HSE06 hybrid DFT run on gamma′-Ni3Al, +2% (001) biaxial strain finished: total magnetic moment per atom = 0.3 μ_B/atom; vs experiment: unstrained Ni3Al (L12, Pm-3m): saturation moment per atom = 0.0575 μB
r2SCAN meta-GGA run on IrCoPb2 (P4/mmm, No. 123) finished: total magnetic moment per atom = 0.5 μ_B/atom
r2SCAN+rVV10 run on CrGeF4 (C2/c, No. 15), pressure: 3 GPa finished: total magnetic moment per atom = 0.7 μ_B/atom
GGA-PBEsol run on NaTlRuF6 (F-43m) finished: total magnetic moment per atom = 0.2 μ_B/atom
GGA-PBEsol run on Ti3Co3Ge2Si (P-62m, No. 189), under uniaxial strain of -3% in the [11-20] direction, other dimensions fixed finished: total magnetic moment per atom = 0.0 μ_B/atom
GGA-PBEsol run on VRuCoAl (P4mm) finished: total magnetic moment per atom = 0.2 μ_B/atom
GGA-PBEsol run on IrCo2Ni2Al5 (R3m) finished: total magnetic moment per atom = 0.1 μ_B/atom
optPBE-vdW run on Ni2Co7 (Immm, No. 71), fixed Ni2Cu7 cell finished: total magnetic moment per atom = 1.4 μ_B/atom
HLE17 run on MnHgI2 (C2/m, No. 12) finished: total magnetic moment per atom = 0.0 μ_B/atom
HISS run on Mn2Pt10AsP (I4/mmm, No. 139), FM ordering finished: total magnetic moment per atom = 0.7 μ_B/atom
PBEsol+SOC run on quaternary Heusler CrFeCoGe (F-43m, No. 216) finished: total magnetic moment per atom = 0.7 μ_B/atom; vs experiment: saturation moment per atom = 0.75 μB (polycrystal, 5 K, M(H) in a PPMS)
GGA-PBEsol run on Co2B (I4/mcm, No. 140), AFM, alternating (001) planes finished: total magnetic moment per atom = 0.0 μ_B/atom; vs experiment: Co2B (Al2Cu type, I4/mcm): saturation moment per atom = 0.507 μB (bulk magnetic measurements)
LDA+U run on NiMoF6 (R-3, No. 148), under uniaxial strain of -1.2% in the [0001] direction finished: total magnetic moment per atom = 0.0 μ_B/atom
GGA-PBEsol run on Y5Rh2O12 (C2/m), at 16 GPa (remark: doubtful: the smearing may have much effect on the result) finished: total magnetic moment per atom = 0.1 μ_B/atom
GGA-PBEsol run on NpSi3 (P4/mmm), +2.4% biaxial strain in the (001) plane, other dimensions held finished: total magnetic moment per atom = 0.0 μ_B/atom
vdW-DF2 run on AlB2-type CrB2, +2% (0001) biaxial strain (remark: doubtful: it relaxed to a cell whose proportions differ from the given one's by over 8%) finished: total magnetic moment per atom = 0.5 μ_B/atom